compound & symmetry & case & method & remark & result & measured \\
\hline
4H-ZnS & - & - & DFT-LDA & - & volume per atom 18.7 A^3/atom & volume 19.81 Å³/atom (4-layer polytype, diffraction) \\
KCu3S2 & C2/m, #12 & - & PET-MAD-S 1.6 (machine-learned potential) & - & volume per atom 17.8 A^3/atom & volume 18.23 Å³/atom (diffraction) \\
CdC6 & P6/mmm, #191 & using the SnC6 cell parameters & DFT (PBE) & - & avg. NN distance rNN 1.801 Å; mean distance d_avg of the 18 nearest atoms from the Cd site 4.157 Å & - \\
tetragonal PbTiO3 & P4mm, #99 & - & DFT (PBEsol) & doubtful: it relaxed to a cell whose proportions differ from the given one's by over 8% & volume per atom 12.7 A^3/atom & volume 12.62 Å³/atom (298 K, diffraction) \\
Si5Ge7 & C2 & - & DFT-LDA & doubtful & direction-averaged hole mass mh (harmonic mean) 0.357 m0 & - \\
Ru3IrO8 & C2/m, #12 & - & MACE-MPA-0 (machine-learned potential) & - & incompressibility 239 GPa & - \\
Ga6N5P & Cm, #8 & +1.5% uniaxial strain parallel to [010] & GFN1-xTB (tight binding) & - & E(ε) − E(0) 1.288 meV per atom; uniaxial stress (tension positive) 1.903 GPa & - \\
Bi4Ti3O12 & I4/mmm, #139 & relaxed from I4/mmm & DFT (PBE) & - & computed bandgap 1.44 eV & Bi4Ti3O12 (phase not stated): band gap 3.1 eV \\
Sn2ZrPtS4Se4 & - & sheet, +3% in-plane uniaxial strain perpendicular to the shortest lattice vector & r2SCAN meta-GGA & - & lattice parameter a 7.337 Å; length of lattice vector b 13.31 Å; avg. NN distance rNN 2.543 Å; vertical distance between the top and bottom atoms 3.250 Å; minimum distance from Se to its nearest neighbors 2.536 Å; largest Se–ligand distance in the first coordination shell 2.724 Å & - \\
LaCuAl3 & I4mm, #107 & - & DFT (PBEsol) & - & formation energy -0.45 eV/atom & - \\
Zr2Ta & P3m1, #156 & - & PET-MAD-S 1.6 (machine-learned potential) & without LO-TO splitting & maximum zone-center phonon frequency (no LO-TO splitting) 185 cm-1 & - \\
rock-salt SnS & - & using the PbS cell parameters & DFT (PBEsol) & - & avg. NN distance rNN 2.950 Å; mean distance d_avg of the 6 nearest atoms from the Sn site 2.950 Å & - \\
InSbSe3 & R3m, #160 & under 4 GPa & PET-OMAD-S (machine-learned potential) & - & volume per atom 22.9 A^3/atom & - \\
SiO2 & P3121 & +1.2% biaxial strain in the (0001) plane & PET-OMAD-S (machine-learned potential) & - & volume per atom 13.2 A^3/atom & unstrained SiO2 (P3221): volume 12.58 Å³/atom (298 K, diffraction) \\
ZrSiC2 & P63mc, #186 & - & DFT-LDA & - & computed minimum vertical band gap 0.816 eV & - \\
hexagonal Laves phase YOs2 & - & -3% biaxial strain parallel to (0001) & r2SCAN meta-GGA & - & lattice parameter a 5.109 Å; c-axis lattice parameter 9.201 Å; mass density 14.99 g/cm^3; avg. NN distance rNN 2.713 Å; minimum distance from Os to its nearest neighbors 2.501 Å; largest Os–ligand distance in the first coordination shell 2.749 Å & unstrained YOs2 (MgZn2 type (C14), P63/mmc): a = 5.307, c = 8.786 Å \\